DFT results

## LaPdAl3 (space group I4mm)
r2SCAN results
mean atomic volume: 20.4 Å^3/atom

## stannite-type CuZn2GaSe4
r2SCAN results
mean atomic volume: 22.3 Å^3/atom

## TiAuAl (space group P63/mmc, #194)
r2SCAN results
mean atomic volume: 16.4 Å^3/atom

## LaPtP (space group P63/mmc, #194)
r2SCAN results
mean atomic volume: 21.2 Å^3/atom

## V2GaSn2 (space group Cmce, #64)
r2SCAN results
mean atomic volume: 17.8 Å^3/atom
measured: volume = 17.69 Å³/atom (diffraction)

## YCo2GaC (space group Cmcm, #63)
PBEsol results
mean atomic volume: 13.3 Å^3/atom

## Cr23C6 (space group Fm-3m, #225)
r2SCAN results
mean atomic volume: 10.6 Å^3/atom
measured: volume = 10.41 Å³/atom (diffraction)

## HgZn2S3 (space group Fdd2)
r2SCAN+rVV10 results
mean atomic volume: 21.2 Å^3/atom

## Zr6Os7Ga16 (space group I4mm, #107)
r2SCAN results
mean atomic volume: 16.3 Å^3/atom

## Co3GaGe2 (space group P6/mmm, #191)
r2SCAN results
mean atomic volume: 13.7 Å^3/atom

## CsHSeO4 (space group P21/c, #14)
r2SCAN results
mean atomic volume: 17.7 Å^3/atom

## Li2FeF5 (space group C2/c, #15)
r2SCAN+U results
mean atomic volume: 10.4 Å^3/atom

## Hf3ZrN4 (space group P63/mmc)
r2SCAN results
mean atomic volume: 11.7 Å^3/atom

## LaCu3Ni4O12 (space group Im-3, #204)
r2SCAN results
mean atomic volume: 9.4 Å^3/atom

## double perovskite Ba2YRuO6
r2SCAN results
mean atomic volume: 14.6 Å^3/atom
measured: volume = 14.50 Å³/atom (diffraction)

## LiBaBO3 (space group P21/c, #14)
r2SCAN results
mean atomic volume: 12.6 Å^3/atom
measured: volume = 12.03 Å³/atom (diffraction)

## Ca2RhCu3 (space group Cm)
r2SCAN results
mean atomic volume: 18.2 Å^3/atom

## MnIr3 (space group Pm-3m)
r2SCAN results
mean atomic volume: 13.9 Å^3/atom

## GdNi2Ga (space group Pnma, #62)
r2SCAN results
mean atomic volume: 16.1 Å^3/atom

## Nb5Te4 (space group I4/m, #87)
r2SCAN results
mean atomic volume: 22.2 Å^3/atom
measured: volume = 21.63 Å³/atom (diffraction)

## MgP2 (space group Pna21, #33)
r2SCAN results
mean atomic volume: 23.1 Å^3/atom

## Sr6Ni (space group Cmcm, #63)
PBEsol results
mean atomic volume: 44.0 Å^3/atom

## YAg4Al2 (space group I4/mmm, #139)
r2SCAN results
mean atomic volume: 18.3 Å^3/atom

## Mo3Si4 (space group I4/mmm, #139)
r2SCAN results
mean atomic volume: 13.7 Å^3/atom